Within r2SCAN+rVV10, GaSr3P3 (Cmce, #64) is found to have an E_f of -1.20 eV/atom.
Within r2SCAN meta-GGA, IrReHf2 (Fm-3m, #225) is found to have an E_f of -0.81 eV/atom.
Within r2SCAN+U, Mn2F5 (Imma, #74) is found to have an E_f of -2.85 eV/atom.
Within r2SCAN+rVV10, o-MnLiO2 is found to have an E_f of -2.24 eV/atom. Measurements on it find a formation enthalpy of -839.4 kJ/mol (powder, 300 K).